Computed values

crystal	space group	case	theory	result	measured
Ta4CN	C2/m	dilute Cd solute	r²SCAN	heat of solution of Cd on Ta's site 2.16 eV; heat of solution of Cd on Ta's site at saturation 2.16 eV; change of volume by one atom of Cd on Ta's site 3.2 Å³	-
Y2InSe(10-10)	P63/mmc, no. 194	-	RPBE	adsorption energy of whole NH3 in RPBE -0.73 eV	-
CuAl2-type Zr2Ni	-	-	r²SCAN	elongation of the equilibrium shape 1.02; flatness of the equilibrium shape 1; share of the equilibrium shape on its main form of face 38.3 %; mean surface energy of the equilibrium shape 1.89 J/m²; formation energy of a 5 nm particle -0.039 eV per atom; sphericity of the equilibrium shape 0.97	-
Y16Al15RhO48	P-1	-	r2SCAN0	net moment 0.00 μB per atom	-
Nb2VC2	R-3m, no. 166	-	r²SCAN	energy of formation -0.56 eV per atom	-
Sr2Bi2O2S3(20-1)	C2/m, no. 12	-	the study of adsorption in HSE06 (starting from r2SCAN's structures)	adsorption energy of H by HSE06 1.01 eV	-
ScHfGaGe3	Amm2	-	GGA-PBEsol	energy of formation -0.60 eV per atom	-
TiMoC2(10-10)	P63/mmc, no. 194	-	r²SCAN	work function 3.89 eV	-
Na2AgIn3	Pmm2	-	a learned potential, harmonic, on a structure that the potential relaxed and DFT didn't	lowest optical phonon at Γ (negative if imaginary) by a learned potential 32 cm⁻¹; highest phonon at Γ without the LO shift by a learned potential 184 cm⁻¹; lowest phonon among the waves that double the cell (negative if imaginary) by a learned potential -22 cm⁻¹; most imaginary phonon (negative, or 0 if there is none) by a learned potential -22 cm⁻¹; top of the phonon spectrum by a learned potential 201 cm⁻¹	-
Mg2AlO2(BO3)	Pbam, no. 55	(111) face	r²SCAN	ionization potential 5.90 eV	-
Sc8C5(01-15)	R-3m, no. 166	-	r2SCAN+rVV10	surface energy 1.62 J/m²	-
CaNi2Zn3	P6/mmm	(10-10) surface, no spin	r²SCAN	surface energy 1.29 J/m²	-
wurtzite-derived orthorhombic ZnSnN2	Pna21, no. 33	-	HSEsol	volume 13.1 Å³ per atom	-
Ca3GeO	Pnma, no. 62	-	HSE	calculated least direct gap 0.68 eV; calculated band gap with spin-orbit coupling 0.63 eV	Ca3GeO (Imma): optical gap = 0.8 eV (from a Tauc plot for a direct gap, at room temperature, by diffuse reflectance, on a pressed powder)
Zr3TiO	Pm-3m	-	r²SCAN	surface energy of the lowest termination of the easiest face 1.37 J/m²; work function of the lowest termination of the easiest face 2.83 eV	-
Co2ZnSi	P4/mmm	(102) surface, no spin	GGA-PBEsol	surface energy 2.05 J/m²	-